First-principles data

With HSEsol, we obtain for YAG (YAG) a formation enthalpy of -3.52 eV per atom. When Y3Al5O12 (Ia-3d) is measured, the formation enthalpy is -7177 kJ/mol (298 K, calorimetry).

With B3LYP, we obtain for BiTeI (P3m1) (remark: it relaxed far from the starting structure) a formation enthalpy of -0.39 eV per atom. When BiTeI (P3m1) is measured, the formation enthalpy is -82.58 kJ/mol (298 K, EMF data of Aliev and Babanly 2008).